Computed values

* hexagonal KI (P6<sub>3</sub>/mmc): DFT (r2SCAN) theoretical E<sub>g</sub> 4.3 eV; vs observed: KI (rocksalt, Fm-3m): band gap 6.0 eV
* hexagonal ReO<sub>3</sub> (P6<sub>3</sub>22): DFT (PBE) bulk modulus B 173 GPa; vs observed: ReO3 (Pm-3m): bulk modulus 211 GPa (from measured elastic constants)
* tetragonal URb<sub>2</sub>O<sub>4</sub> (I4/mmm): DFT (r2SCAN) atomic volume 19 Å^3/atom
* Rb3SbBrCl5 (P1), no spin: r2SCAN+rVV10 atomic volume 34 Å^3/atom
* silver copper iron telluride AgCuFe2Te4 (Pm, No. 6): hybrid DFT (HSE06) theoretical smallest valence-to-conduction band separation at the same k-point 1.03 eV
* tetragonal MnBaO<sub>2</sub> (I-42d): DFT (r2SCAN) maximum on-site magnetic moment 3.85 μ_B, μ<sub>0M</sub> 0.00 T, energy change from FM to the most stable non-FM ordering -104 meV per magnetic atom
* Cs2BeHfO4 (I-4): DFT (r2SCAN) magnetic moment 0.0 μ_B/atom
* tetragonal Al<sub>2</sub>FeO<sub>4</sub> (I4<sub>1</sub>/amd): DFT (r2SCAN) magnetic moment 0.0 μ_B/atom
* hexagonal Pb<sub>5</sub>Pd<sub>3</sub>Ba (P6/mmm): DFT (r2SCAN) formation enthalpy -0.4 eV per atom
* Cs2HgTe4 (I-42d): r2SCAN+rVV10 crystallographic density D<sub>x</sub> 5.08 g/cm³, decomposition energy (negative if stable) 58 meV per atom, cohesive energy per atom 2.42 eV per atom
* NbSiO4 (I41/amd): DFT (PBE) crystallographic density D<sub>x</sub> 4.69 g/cm³, decomposition energy (negative if stable) 153 meV per atom, cohesive energy per atom 6.51 eV per atom
* trigonal CdAgLaAs<sub>2</sub> (P3m1): hybrid DFT (HSE06) theoretical smallest valence-to-conduction band separation at the same k-point 1.09 eV
* orthorhombic PdCsCl<sub>3</sub> (Ibam): r2SCAN+rVV10 crystallographic density D<sub>x</sub> 3.86 g/cm³, decomposition energy (negative if stable) 48 meV per atom, cohesive energy per atom 3.22 eV per atom
* cubic Os<sub>6</sub>U<sub>2</sub>B (Fm-3m): DFT (r2SCAN) atomic volume 15 Å^3/atom
* orthorhombic FeLiO<sub>2</sub> (Pnnm): r2SCAN+U magnetic moment 0.0 μ_B/atom
* hexagonal FeTh<sub>2</sub>P<sub>2</sub> (P6<sub>3</sub>/mmc): r2SCAN+rVV10 atomic volume 21 Å^3/atom
* hexagonal Pa<sub>3</sub>Th<sub>4</sub>B<sub>3</sub> (P6<sub>3</sub>mc): the learned potential PET-MAD, at its own relaxed structure and not DFT's mean atomic volume of the MLFF-optimized structure 22.42 Å^3/atom, MLFF-predicted E<sub>form</sub> after MLFF relaxation -0.179 eV per atom, MLIP energy above competing phases (MLIP-relaxed structures) 171 meV per atom
* monoclinic Cu<sub>4</sub>Cs<sub>2</sub>ClF<sub>11</sub> (P2/c): DFT (r2SCAN) crystallographic density D<sub>x</sub> 4.51 g/cm³, decomposition energy (negative if stable) 20 meV per atom, cohesive energy per atom 3.58 eV per atom
* orthorhombic La<sub>5</sub>C<sub>2</sub>I<sub>9</sub> (Iba2): r2SCAN+rVV10 theoretical E<sub>g</sub> 1.5 eV
* cubic OsV<sub>6</sub>Si (Pm-3): DFT (r2SCAN) magnetic moment 0.0 μ_B/atom
* triclinic Cr<sub>2</sub>CsCl<sub>3</sub>F<sub>3</sub> (P-1): r2SCAN+U+rVV10 (remark: the magnetic order is undecided) maximum on-site magnetic moment 3.10 μ_B, μ<sub>0M</sub> 0.43 T, absolute value of the spin polarization at E<sub>F</sub> 100 %, energy change from FM to the most stable non-FM ordering 4 meV per magnetic atom
* Li3P7 (P212121): r2SCANh magnetic moment 0.0 μ_B/atom
* NaCaLaSb2 (P2/m): the learned potential PET-MAD, at its own relaxed structure and not DFT's mean atomic volume of the MLFF-optimized structure 33.75 Å^3/atom, MLFF-predicted E<sub>form</sub> after MLFF relaxation -1.117 eV per atom, MLIP energy above competing phases (MLIP-relaxed structures) 73 meV per atom
* orthorhombic FeOCl (Pmn2<sub>1</sub>): r2SCAN+rVV10 formation enthalpy -1.4 eV per atom; vs observed: FeOCl (Pmmn): formation enthalpy -407.1 kJ/mol (298 K)
* orthorhombic Fe<sub>2</sub>BaSe<sub>3</sub> (Amm2): DFT (r2SCAN) formation enthalpy -1.1 eV per atom
* OsBr2Cl2 (P-31m): DFT (r2SCAN) magnetic moment 0.0 μ_B/atom
* monoclinic MnPb<sub>4</sub>O<sub>5</sub> (P2<sub>1</sub>/m): r2SCAN+U maximum on-site magnetic moment 4.11 μ_B, μ<sub>0M</sub> 0.00 T, energy change from FM to the most stable non-FM ordering -43.9 meV per magnetic atom
* AsNaO6Rh2 (C2/m, No. 12): DFT (r2SCAN) atomic volume 13 Å^3/atom
* trigonal Nb<sub>3</sub>Hf<sub>2</sub>C<sub>3</sub>Te<sub>4</sub> (P3m1): DFT (PBE) atomic volume 21 Å^3/atom
* hexagonal Ni<sub>15</sub>Fe<sub>4</sub>Nd<sub>5</sub>B<sub>6</sub> (P6/mmm): DFT (r2SCAN) (remark: 4f moments left out; the magnetic order is undecided) maximum on-site magnetic moment 3.01 μ_B, μ<sub>0M</sub> 0.00 T, absolute value of the spin polarization at E<sub>F</sub> 0.0 %, energy change from FM to the most stable non-FM ordering 0.0 meV per magnetic atom
* VO (Pmmn), compare: mixture: DFT (PBEsol) PBEsol equilibrium volume 9.00 Å^3/atom, PBEsol formation energy -1.737 eV per atom, largest atomic magnetic moment calculated with the PBEsol functional 1.51 μ_B; vs observed: VO (Fm-3m): volume 8.57 Å³/atom (diffraction), formation enthalpy -431.7 kJ/mol, or -2.237 eV/atom (298 K, Kubaschewski thermochemical tables)
* hexagonal Ca<sub>10</sub>O<sub>25</sub>P<sub>6</sub> (P-6): DFT (r2SCAN) crystallographic density D<sub>x</sub> 3.09 g/cm³, decomposition energy (negative if stable) 3 meV per atom, cohesive energy per atom 5.88 eV per atom